DFT results

Q: What does MACE-MPA-0+D3(BJ) (machine-learned potential) give for ClMnO3 in Cmc2_1 (at 4 GPa)?
A: The cell volume per atom is 16.2 Å³ per atom.

Task: estimate the vdW-DF-C09 result for Rb6GaBAs4 in C2.
Answer: computed E_g 1.00 eV

Task: estimate the DFT (LDA) result for NbNi7 in P-6m2.
Answer: cell volume per atom 10.7 Å³ per atom

Task: estimate the GFN1-xTB (tight binding) result for Pb4MgSeTe4 in I4/mmm.
Answer: arithmetic mean of the Voigt and Reuss shear moduli 41.55 GPa, Young's modulus (Voigt–Reuss–Hill average) 107.1 GPa, stiffness matrix element C11 140.0 GPa, stiffness matrix element C12 115.8 GPa, stiffness matrix element C13 -1.50 GPa and stiffness matrix element C33 254.8 GPa

Q: What does PET-OMAD-S (machine-learned potential) give for L12 Pt3Sn in Pm-3m (+2% uniaxial strain along [111])?
A: The cell volume per atom is 16.2 Å³ per atom.
Experimentally, unstrained Pt3Sn (Pm-3m) has a volume of 16.00 Å³/atom (diffraction).

Task: estimate the r2SCAN+D3(BJ) result for AlGaS2Se in Cmc2_1.
Answer: harmonic average of the effective mass of holes over crystal directions 0.826 m_0 and median photon energy of the optical transitions 6.516 eV

Task: estimate the SevenNet-l3i5 (machine-learned potential) result for K2MgS4Sn in P-42m.
Answer: enthalpy of formation -0.98 eV per atom

Q: What does SOGGA11 give for HfTa2W8 in C2/m (remark: doubtful: it includes the strain energy of another functional's geometry)?
A: The enthalpy of formation is -0.03 eV per atom.